| crystal | space group | system | theory | volume per atom [A^3/atom] | measured |
|---|---|---|---|---|---|
| CdZnO<sub>2</sub> | No. 156 | - | PET-OMAD-S (machine-learned potential) | 13.8 | - |
| CaH2 | Fm-3m | at 3 GPa | vdW-DF-C09 | 12.2 | CaH2 (Pnma) at ambient pressure: volume 12.25 Å³/atom (150 K, diffraction) |
| body-centered cubic tungsten | - | - | CHGNet 0.3.0 (machine-learned potential) | 16.2 | volume 15.85 Å³/atom (diffraction) |
| MgZnO<sub>2</sub> | No. 156 | - | LDA | 11.6 | - |
| ScInAlN<sub>3</sub> | No. 44 | - | PET-OMat-S (machine-learned potential) | 11.1 | - |
| TaPO<sub>5</sub> | No. 15 | - | LAK | 12.6 | TaPO5 (P21/c): volume 14.08 Å³/atom (diffraction) |
| Cd3CuSn2O8 | Pm | - | PBEsol | 12.4 | - |
| CoB | P63/mmc | - | PBEsol | 7.9 | CoB (Pnma): volume 7.86 Å³/atom (diffraction) |
| Sc2Sb2S3Se3 | R3m | at 1 GPa | optB88-vdW | 24.1 | - |
| Ruddlesden-Popper strontium orthotitanate | - | at p = 15 GPa | rigid-ion Morse (force field) | 12.5 | Sr2TiO4 (I4/mmm) at ambient pressure: volume 13.58 Å³/atom (diffraction) |
| HfZrNO | No. 160 | - | PBEsol | 11.6 | - |
| CoNi<sub>3</sub>Ge<sub>2</sub>Si<sub>2</sub> | No. 6 | +4.5% biaxial strain parallel to (001) | PBEsol | 12.8 | - |
| Sn7Ge3Si6 | Pm | +3% biaxial strain in the (010) plane | PBEsol | 27.4 | - |
| CuBr-IV | P4/nmm | - | LDA | 19.9 | CuBr (F-43m): volume 23.09 Å³/atom (diffraction) |
| CuAu-I ordered GaInAs<sub>2</sub> | - | +1% biaxial strain parallel to (001) | PET-OMat-S (machine-learned potential) | 27.0 | - |
| InVCSn | No. 156 | at p = 0.5 GPa | PBE | 19.8 | - |
| Ba<sub>4</sub>MgZr<sub>5</sub>O<sub>15</sub> | No. 65 | - | MACE-MPA-0 (machine-learned potential) | 15.1 | - |
| W2CrOsO12 | Imm2 | - | BLYP | 13.9 | - |
| InNaO | No. 123 | - | PBE | 17.5 | - |
| Zn<sub>2</sub>SSe | No. 46 | - | Stillinger-Weber (force field) | 21.5 | - |
| rock salt yttrium antimonide | No. 225 | - | LDA | 27.8 | volume 29.28 Å³/atom (diffraction) |
| Cd<sub>4</sub>SeTe<sub>3</sub> | No. 160 | at p = 6 GPa | PET-OMat-S+D3(BJ) (machine-learned potential) | 29.7 | - |
| Zr<sub>4</sub>NbO<sub>10</sub> | No. 71 | - | r²SCAN | 10.8 | - |
| cubic strontium stannate | No. 221 | - | PET-MAD-S 1.6+D3(BJ) (machine-learned potential) | 13.3 | SrSnO3 (Pnma): volume 13.07 Å³/atom (diffraction) |
| NbSSe | No. 187 | - | PBE+D3(BJ) | 19.9 | - |
| Sn<sub>3</sub>SiC<sub>4</sub> | No. 215 | +2.4% biaxial strain parallel to (001) | optB86b-vdW | 15.0 | - |
| Ga<sub>5</sub>P<sub>4</sub>Sb | No. 82 | - | GFN1-xTB (tight binding) | 23.5 | - |
| Ta<sub>4</sub>AlC<sub>3</sub> MAX phase | - | +1.2% biaxial strain parallel to (0001) | r²SCAN | 13.0 | unstrained Ta4AlC3 (P63/mmc): volume 12.64 Å³/atom (293 K, diffraction) |
| Ta<sub>3</sub>Ru<sub>2</sub>Rh<sub>2</sub>Co<sub>5</sub> | No. 25 | +3% biaxial strain parallel to (001) | PBE | 13.7 | - |
| Ca2Mg2OF6 | Pmmn | -1% biaxial strain in the (001) plane | PBEsol | 12.2 | - |
| InGaSeTe | No. 69 | - | PBEsol | 26.5 | - |
| cobalt monogermanide (CoGe) | No. 221 | - | PBE | 12.7 | - |